formula  space group  case  method  remark  atomic volume [Å³/atom]  observed
PtSrTeO₆  P312  -3% equibiaxial strain in (0001)  vdW-DF3-opt1  -  13.8  -
ordered LiI₀.₅Br₀.₅  I-42d  -  DFT-r2SCAN  -  28.8  -
La-Au compound LaAu₅  P4/mmm  -  DFT-r2SCAN  -  20.6  -
AlBAs₂  P-4m2  -1.5% equibiaxial strain in (001)  DFT-PBEsol  -  17.5  -
barium lutetium niobium oxide Ba₂LuNbO₆  Fm-3m  -  HISS+SOC  -  14.5  -
CrNb2CN2  Immm  +1.5% biaxial strain in the (010) plane  PET-OMat-S (machine-learned potential)  -  10.8  -
cobalt nickel boride CoNiB₂  Amm2  at 4 gigapascals  DFT-r2SCAN  -  7.6  -
Pt2Te  P63/mmc  -  HISS  -  19.1  -
FeGa2Te4  P-42m  -  DFT-HSE06  not the ground state  31.1  -
ordered Y₂Mg₀.₅Zn₀.₅  P4/mmm  -  DFT-HSE06  -  28.3  -
LaNi2P2  I4/mmm  -  WC  -  15.1  volume = 15.47 Å³/atom (diffraction)
Al2Sn4O11  P-1  -  HSE06+D3(BJ)  -  12.2  -
Ga2Al4N5P  P3m1  +2.25% biaxial strain in the (11-20) plane  DFT-HSE06  -  12.4  -
calcium carbide (CaC₂)  P4₂/mnm  -  rVV10  -  17.2  CaC2 (P-1): volume = 16.32 Å³/atom (diffraction)
LaMgNO  P4/mmm  -  DFT-HSE06  -  15.2  -
sodium silver lithium antimonide NaAgLiSb  P6₃mc  -1% equibiaxial strain in (0001)  PET-OMat-S (machine-learned potential)  -  22.1  -
scandium phosphide Sc₂P  P4/nmm  -  DFT-PBEsol  -  17.9  -
calcium yttrium oxide CaY₂O₄  Cmcm  -  vdW-DF-cx  -  14.0  -
Au₄Ca₄AsP₃  Fmm2  -  DFT-HSE06  -  21.6  -
Be₂Cs₂BrCl₅  Cm  -  optPBE-vdW  -  29.4  -
Au-Ag-In compound Au₂AgIn  P4/mmm  -  PET-OMAD-S (machine-learned potential)  -  17.9  -
MgMnCo2  P4/mmm  -2.25% biaxial strain in the (001) plane  DFT-r2SCAN  -  12.2  -
Pd-Ag-Sn compound PdAg₂Sn₄  R-3m  -  SevenNet-0 (machine-learned potential)  -  24.1  -
Ag-In-Sn compound AgIn₂Sn  P4mm  -  DFT-HSE06  -  24.2  -